First-principles data

compound & symmetry & case & method & remark & result & observed \\
\hline
calcium magnesium zinc arsenide (CaMgZn$_4$As$_4$) & P2/m, #10 & (001) plane strained biaxially by -2.4% & PET-OMAD-S (machine-learned potential) & - & lowest optical phonon at the zone centre (negative if imaginary) 64.05 cm⁻¹ & - \\
hafnium zirconium nitride (HfZr$_2$N$_3$) & I4/mmm, #139 & under uniaxial strain of -1.6% in the [001] direction & DFT-PBEsol & - & density of states within about 0.2 eV of the Fermi level 0.302 states/eV per atom; energy relative to the unstrained cell 5.693 meV/atom; uniaxial stress, positive in tension -9.700 GPa & - \\
CaCoSi2O6 & C2/c & -1% uniaxial strain along [010] & MACE-MPA-0 (machine-learned potential) & - & volume 12 Å³/atom & unstrained CaCoSi2O6 (C2/c): volume 11.09 Å³/atom (diffraction) \\
zirconium nitride (ZrN) & P6$_3$/mmc, #194 & (0001) plane strained biaxially by +1.5% & DFT (LDA) & without LO-TO splitting & highest zone-center phonon frequency 657 cm-1 & - \\
NbW2MoSe8 & Pmm2 & -2% uniaxial strain along [001] & rev-vdW-DF2 & - & longest distance from Se to its first shell of neighbours 2.582 Å; mean transverse strain 0.410 % & - \\
WPtS2Te2 & P-6m2 & - & PBE+D3(BJ) & - & density 9.204 g/cm³; mean distance to the nearest neighbour 2.582 Å; lattice constant a 3.483 Å; lattice constant c 11.99 Å; mean distance from the Pt site to its 6 nearest neighbours 2.442 Å & - \\
LaAs2 & Cmce & - & PBE+D3(BJ) & - & theoretical band gap 0.0 eV & - \\
titanium oxide (TiO$_2$) & P3$_1$21, #152 & in the unit cell of GeO$_2$ & DFT (LDA) & - & mean distance to the nearest neighbour 1.797 Å; mean distance from the Ti site to its 4 nearest neighbours 1.800 Å & - \\
Cr$_3$TaCN$_3$ & P3m1, #156 & - & PET-OMat-S (machine-learned potential) & - & volume 9 Å³/atom & - \\
Co-Al compound CoAl & Pm-3m, #221 & in the unit cell of RhAl & rSCAN & - & theoretical band gap 0.0 eV & unstrained CoAl (Pm-3m): band gap 0 eV (metallic, no gap) \\
osmium cobalt nickel silicide (OsCoNiSi$_6$) & Imm2, #44 & - & MACE-MPA-0 (machine-learned potential) & without LO-TO splitting & highest zone-center phonon frequency 378 cm-1 & - \\
HfSiC$_2$ & P3m1, #156 & shear strain of +0.75% between the [1-100] and [0001] directions & DFT-PBE & - & energy relative to the unstrained cell 0.038 meV/atom; shear stress 0.121 GPa & - \\
B2 TiAu & - & - & EAM (force field) & - & shear modulus (Hill average) 19.27 GPa; Young's modulus (Hill average) 55.12 GPa; elastic constant C11 133.6 GPa; elastic constant C12 131.1 GPa; elastic constant C44 58.52 GPa & - \\
In$_2$CTe & R-3m, #166 & external pressure of 1.5 GPa & DFT-PBEsol & - & density of states within about 0.2 eV of the Fermi level 0.339 states/eV per atom; mean Fermi velocity 8.026 10⁵ m/s & - \\
WMo3S8 & Cm & - & GFN1-xTB (tight binding) & doubtful: it relaxed to a cell whose proportions differ from the given one's by over 8% & hole mass (harmonic mean over directions) 0.879 m_e & - \\
W3MoS4Se4 & P3m1 & -3% biaxial strain in the (0001) plane & DFT (LDA) & - & theoretical smallest direct gap 1.321 eV & - \\